Calculated properties

At the r²SCAN level, B<sub>2</sub>Pt<sub>2</sub>Rb (C2/m, no. 12) shows an E<sub>form</sub> of -0.43 eV atom⁻¹.
At the r²SCAN level, Sm3GeC (Pm-3m) (remark: 4f moments left out) shows a magnetization M of 0.00 μB/atom.
According to r²SCAN, B<sub>2</sub>HfHgO<sub>6</sub> (R-3, no. 148) has a bulk modulus K of 139 GPa.
At the HSE06 level, NiCrO<sub>4</sub> (nickel chromate) (P2/c, no. 13) shows a calculated E<sub>gap</sub> of 1.10 eV.
According to r²SCAN, As<sub>4</sub>PbRh<sub>6</sub> (P-6m2, no. 187) has a cell volume per atom of 15.8 Å³/atom.
At the r²SCAN level, RbBaInAs2 (Cmc21) shows a lowest direct bandgap of the r²SCAN bands used as model input of 0.41 eV.
At the vdW-DF-cx level, β-GaSe (P63/mmc) shows a cell volume per atom of 24.4 Å³/atom. Measurements on it find a volume of 24.13 Å³/atom (diffraction).
At the r²SCAN level, NaOCN (R3m) shows a static dielectric constant ε<sub>0</sub> of 4.1.
According to r2SCAN's bands fitted to HSE06's (with spin-orbit coupling), CuPdRbTe<sub>5</sub> (P2<sub>1</sub>/m, no. 11) (temperature: 300, bands: hse06, carriers: electrons, doping: 19) has an E<sub>g</sub> used (HSE06+SOC) of 1.28 eV.
At the DD-r2SCANH with spin-orbit coupling level, Ba2AuSb (Fm-3m) shows a DD-r²SCANH direct–fundamental gap difference E<sub>g</sub>,dir − E<sub>g</sub> of 0.17 eV.
According to PBE, for the best-conducting or the mean polarisation, GaNiSi (F-43m, no. 216) (wavelength: 532, thickness: 10) has a lowest plasmon energy (best-conducting or mean polarization) of 16.48 eV.
According to r²SCAN, BeBrCs<sub>3</sub>I<sub>4</sub> (I4/mcm, no. 140) has a magnetization M of 0.00 μB/atom.